DFT results

cubic TiZr2Mo [Fm-3m] by LDA+SOC -> theoretical band gap 0.00 eV
orthorhombic Hf2CrN3 [Immm] by MACE-MPA-0 (machine-learned potential) (remark: without LO-TO splitting) -> highest zone-center phonon 510 cm-1
monoclinic InGa4AlNSb5 [Cm] by GGA-PBEsol -> volume 26.0 Å³/atom
beta-Ga2O3, under biaxial strain of -1.2% in the (100) plane by r²SCAN -> lattice constant a 12.41 Å, lattice constant b 3.003 Å, lattice constant c 5.738 Å, density 5.984 g/cm³, mean distance to the nearest neighbour 1.856 Å, shortest distance from O to its first shell of neighbours 1.828 Å [experiment: Ga2O3 (monoclinic beta, C2/m): a = 12.21, b = 3.04, c = 5.8 Å (on the paper's own axes); unstrained Ga2O3 (beta, C2/m): density 5.88 g/cm³]
tetragonal Ca4AsSeSCl [I-4m2] by r²SCAN -> highest zone-centre vibration of the computed cell 229.1 cm⁻¹, energy of mixing from Ca4AsS2Cl and Ca4AsSe2Cl in the I4/mmm structure 1.486 meV/atom
monoclinic SrZrGe2O7 [C2] by SevenNet-l3i5 (machine-learned potential) -> formation energy -2.43 eV/atom
MoAs2 [Fd-3m] by PET-MAD-S 1.6 (machine-learned potential) -> formation energy 0.70 eV/atom
TiNiCuAl [F-43m] by GGA-PBEsol -> density of states within about 0.2 eV of the Fermi level 0.509 states/eV per atom, mean Fermi velocity 3.144 10⁵ m/s, shear modulus (Hill average) 67.90 GPa, Young's modulus (Hill average) 179.2 GPa, elastic constant C11 209.8 GPa, elastic constant C12 143.2 GPa
Ir6Zn3Al2Ga [Immm], +3.6% shear strain between [001] and [010] by MS-PBEl -> density of states within about 0.4 eV of the Fermi level 0.322 states/eV per atom
trigonal NaLiZnS2 [P3m1] by GGA-PBEsol -> lowest optical phonon at the zone centre (negative if imaginary) 107.6 cm⁻¹, mean lattice thermal conductivity at 300 K 3.303 W/(m K), lattice thermal conductivity across the c axis at 300 K 4.045 W/(m K), lattice thermal conductivity along the c axis at 300 K 1.819 W/(m K), mean lattice thermal conductivity at 300 K with a single isotope of each element 3.354 W/(m K)
orthorhombic Ba6Sr2MgCa3 [Imm2] by GGA-PBEsol (remark: without LO-TO splitting) -> highest zone-center phonon 128 cm-1
Ge5Si2C [P3m1], +1.5% uniaxial strain along [11-20] by r²SCAN -> lattice constant a 3.792 Å, lattice constant c 12.40 Å, density 4.594 g/cm³, mean distance to the nearest neighbour 2.230 Å, shortest distance from Ge to its first shell of neighbours 2.247 Å, longest distance from Ge to its first shell of neighbours 2.464 Å
tetragonal Hf2Mo [P4/mmm], keeping the Ta2Mo lattice by GGA-PBEsol -> theoretical band gap 0.00 eV
rhombohedral Be4ZnSe5 [R3m] by GGA-PBEsol -> elastic constant C13 37.16 GPa, elastic constant C33 161.0 GPa, elastic constant C44 40.29 GPa, Poisson's ratio (Hill average) 0.249, longitudinal speed of sound in a polycrystal 5.457 km/s, transverse speed of sound in a polycrystal 3.157 km/s
orthorhombic NbNi2 [Immm] by HSE (remark: doubtful: it includes the strain energy of another functional's geometry) -> formation energy -0.19 eV/atom
tetragonal Na2BaSrSb2 [P-4m2] by HISS -> electron effective mass 0.21 m_e